Computed values

1. PtS2O8 [C2/m, monoclinic]: LDA calculated minimum direct energy gap 1.871 eV
2. HfZrTiSe6 [Cm], -1% uniaxial strain along [100]: HSE06+D3 calculated minimum direct energy gap 0.809 eV, strain energy per atom 0.795 meV atom⁻¹, uniaxial normal stress (compression negative) -1.184 GPa
3. RbLiWO4 [P63]: B1WC calculated minimum direct energy gap 6.324 eV
4. CsNaLiSb [P21/m, monoclinic]: DD-r²SCANH calculated minimum direct energy gap 2.112 eV
5. cadmium carbonate [R-3c, rhombohedral], constrained to the ZnCO3 lattice: PBEsol calculated minimum direct energy gap 4.331 eV
6. Ca2B2SiO7 [P-421m, tetragonal], uniaxial strain ∥ [100]: -1%: LDA calculated minimum direct energy gap 5.988 eV
7. SnSiO4 [Cc, monoclinic]: LDA (remark: doubtful: it relaxed to a cell whose proportions differ from the given one's by over 8%) calculated minimum direct energy gap 2.880 eV
8. RbTlCu2H4 [F-43m, cubic]: HSE06 calculated minimum direct energy gap 2.383 eV
9. Cs2HI [P4/mbm, tetragonal], -0.5% equibiaxial strain in (001): MS2 calculated minimum direct energy gap 3.472 eV
10. Y6ScInN8 [P2/m]: HSE06 calculated minimum direct energy gap 1.474 eV
11. Ruddlesden–Popper Li2SrNb2O7 [I4/mmm, tetragonal], -1% equibiaxial strain in (001): GW (G0W0 from PBE) calculated minimum direct energy gap 3.534 eV
12. Ag4TeF2 [I4/mmm, tetragonal]: rev-vdW-DF2 calculated minimum direct energy gap 2.179 eV
13. TaNb2BiO10 [Cm, monoclinic], at 8 gigapascals: PBEsol calculated minimum direct energy gap 1.378 eV
14. CdSiN2 [I-42d], -2.4% biaxial strain in the (001) plane: HSE06 calculated minimum direct energy gap 3.801 eV, directionally averaged hole effective mass (harmonic mean) 0.978 mₑ, strain energy per atom 10.19 meV atom⁻¹, mean in-plane normal stress in the tension-positive convention -5.863 GPa
15. BeCd4S5 [I-4, tetragonal]: HSE06 calculated minimum direct energy gap 2.613 eV, directionally averaged hole effective mass (harmonic mean) 0.420 mₑ
16. MgS [F-43m]: HSE06 calculated minimum direct energy gap 4.538 eV
17. Ti3Pt4Bi4 [I-42m, tetragonal], +1% equibiaxial strain in (100): GW (G0W0 from HSE06) calculated minimum direct energy gap 1.344 eV
18. Ag2GeTe3 [Cmc21, orthorhombic]: r2SCAN calculated minimum direct energy gap 0.302 eV
19. InAl3P4 [Amm2, orthorhombic]: evGW0@PBEsol calculated minimum direct energy gap 2.146 eV
20. α-beryllium oxide: HSE12s calculated minimum direct energy gap 10.05 eV; vs measured: band gap = 10.63 eV (wurtzite, 77 K, direct)
21. C7H10O5 [P21, monoclinic], at 6 gigapascals: DD-r²SCANH calculated minimum direct energy gap 8.452 eV
22. tristrontium dibismuthide [P-3m1, trigonal]: r2SCAN calculated minimum direct energy gap 0.676 eV
23. C28H16S2 [P21/c, monoclinic], at 1.5 gigapascals: HSE06+D3(BJ) calculated minimum direct energy gap 2.754 eV
24. GaAl5P4As2 [Cm, monoclinic], biaxially strained by +2% in the (001) plane, cell otherwise fixed: r²SCAN+rVV10 calculated minimum direct energy gap 1.792 eV
25. C16H4Cl4N4 [P-1]: r²SCAN50 calculated minimum direct energy gap 4.433 eV
26. In2AlSb2As [Cm, monoclinic]: HSE06 calculated minimum direct energy gap 0.755 eV
27. lanthanum phosphate [I41/a, tetragonal]: HSE06 calculated minimum direct energy gap 7.046 eV, directionally averaged hole effective mass (harmonic mean) 2.486 mₑ; vs measured: LaPO4 (P21/c): optical gap = 8.0 eV (host exciton creation energy near 10 K)
28. AlSBr [R3m, rhombohedral]: HSE06+D3 calculated minimum direct energy gap 3.691 eV, total energy with respect to the P21/m structure 22.55 meV atom⁻¹
29. Sr2PbSb2 [Cmc21, orthorhombic]: PBEsol calculated minimum direct energy gap 0.576 eV
30. Cu2HgSiS4 [I-42m, tetragonal], at 6 gigapascals: r²SCANh calculated minimum direct energy gap 1.634 eV
31. C18H12N2Te2 [C2, monoclinic]: HSE06+D3(BJ) calculated minimum direct energy gap 3.203 eV, directionally averaged hole effective mass (harmonic mean) 2.420 mₑ
32. Sn3Pb3STe5 [Cm]: r2SCAN calculated minimum direct energy gap 0.478 eV